tetragonal Al2MnNi (P4/mmm, #123) by r²SCAN -> magnetic moment per atom 0.68 μB/atom; vs measured: Ni0.5Mn0.5Al (alloy, Pm-3m): saturation moment per atom 0.385 μB (4 K, vibrating sample magnetometry)
rhombohedral HgZnSn2O6 (R3, #146), +1.2% biaxial strain in the (0001) plane by optB88-vdW (remark: doubtful) -> orientationally averaged effective hole mass (harmonic average) 3.062 mₑ
rock-salt PbSe (Fm-3m), -1.6% biaxial strain in the (001) plane by PW91 -> average volume per atom 29.0 A^3/atom; vs measured: unstrained PbSe (Fm-3m): volume 28.45 Å³/atom (120 K, diffraction)
TlInS3 (R3m) by DFT-LDA -> formation energy per atom -0.44 eV per atom